{"formula": "Ga4SnS7", "sg": "Pc", "xc": "the study of doping limits (r2SCAN, against HSE06's band edges)", "n-type doping limit below the conduction-band bottom [eV]": 0.81, "p-type doping limit above the valence-band top [eV]": 0.56, "higher doping limit [eV]": 0.81}
{"formula": "Cs2Sc12Ge3S12", "sg": "C2/m", "xc": "r²SCAN", "volume [Å³/atom]": 22.3}
{"formula": "Ca7NdAl4Ta4O24", "sg": "P1", "xc": "r2SCAN+U", "formation energy [eV/atom]": -3.43}
{"formula": "Pd5PbBi", "sg": "I4/mmm", "xc": "r²SCAN", "formation energy [eV/atom]": -0.27}
{"formula": "NbBO4", "sg": "I41/amd", "xc": "HSE06", "volume [Å³/atom]": 8.8, "observed": "volume 8.81 Å³/atom (diffraction)"}
{"formula": "LiNi2Si4", "sg": "R-3m", "xc": "r²SCAN", "density [g/cm³]": 3.88, "energy above competing phases [meV/atom]": 119, "cohesive energy [eV/atom]": 4.49, "states at Fermi level [per eV per atom]": 0.26}
{"formula": "SrGeN2", "sg": "P2_12_12_1", "xc": "GGA-PBEsol", "binding energy of a hydrogen-like donor [meV]": 22.64, "orbital radius of a hydrogen-like donor [Å]": 22.3, "static permittivity that screens a point charge": 14.2}
{"formula": "La2CoGaO6", "sg": "R-3", "xc": "r2SCAN+U", "net magnetic moment [μB/atom]": 0.00}
{"formula": "BaLa2BC2O(001)", "sg": "Cmcm", "xc": "r²SCAN", "surface energy [J/m2]": 0.51}
{"formula": "LiRh3O6(101)", "sg": "Pnma", "xc": "RPBE", "adsorption energy of O by RPBE [eV]": 2.01, "adsorption energy of Cl by RPBE [eV]": -0.57, "adsorption energy of O less that of Cl by RPBE [eV]": 2.57}
{"formula": "Mg3Cu2Al", "sg": "Fd-3m", "case": "(111) surface", "xc": "r²SCAN", "surface energy [J/m2]": 1.11}
{"formula": "Re2P", "sg": "Pnma", "xc": "r²SCAN", "volume [Å³/atom]": 13.6, "observed": "volume 13.62 Å³/atom (diffraction)"}
{"formula": "Na2O2 (disodium peroxide)", "sg": "Cmce", "xc": "GGA-PBEsol", "shear modulus [GPa]": 26, "Young's modulus [GPa]": 66}
{"formula": "gray tin (elemental tin)", "xc": "r2SCAN+rVV10", "formation energy [eV/atom]": 0.00, "observed": "formation enthalpy -2.1 kJ/mol (grey, 298 K)"}
{"formula": "Ti2Ta3W2N8", "sg": "P-6m2", "xc": "r²SCAN", "density [g/cm³]": 12.23, "cohesive energy [eV/atom]": 6.93, "states at Fermi level [per eV per atom]": 0.167}
{"formula": "Cu2GaAlSe4", "sg": "I-4", "xc": "r²SCAN", "binding energy of a hydrogen-like donor [meV]": 16.8, "orbital radius of a hydrogen-like donor [Å]": 42.0, "static permittivity that screens a point charge": 10.2}
{"formula": "rocksalt scandium monoantimonide", "xc": "r2SCAN+rVV10", "mean surface energy of the equilibrium shape [J/m²]": 0.75, "share of the equilibrium shape on its main form of face [%]": 100, "flatness of the equilibrium shape": 1, "elongation of the equilibrium shape": 1, "sphericity of the equilibrium shape": 0.81, "formation energy of a 5 nm particle [eV per atom]": -0.955}
{"formula": "Cu2Al2TeSe3", "sg": "Fmm2", "xc": "HSE06+D3", "volume [Å³/atom]": 22.2}
{"formula": "TiGeF6", "sg": "R3", "xc": "r²SCAN", "net magnetic moment [μB/atom]": 0.00}
{"formula": "Ag2MoO4 (silver orthomolybdate)", "sg": "Fd-3m", "xc": "r²SCAN", "net magnetic moment [μB/atom]": 0.00}
{"formula": "LiTa3Ru4(105)", "sg": "I4/mmm", "xc": "r²SCAN", "work function [eV]": 3.78}
{"formula": "BeAl2O4 (beryllium aluminium oxide)", "sg": "Pnma", "case": "Ne interstitial defect", "xc": "r2SCAN, against HSE06's band edges", "defect's donor level, below the conduction-band bottom [eV]": 8.28, "defect's deepest level, from the nearer band edge [eV]": 0.04}
{"formula": "LuBiS3", "sg": "Pnma", "xc": "HSE06", "calculated least direct gap [eV]": 2.89, "calculated band gap with spin-orbit coupling [eV]": 2.11}
{"formula": "L21 Pd2TiIn(110)", "xc": "r²SCAN", "work function [eV]": 4.34}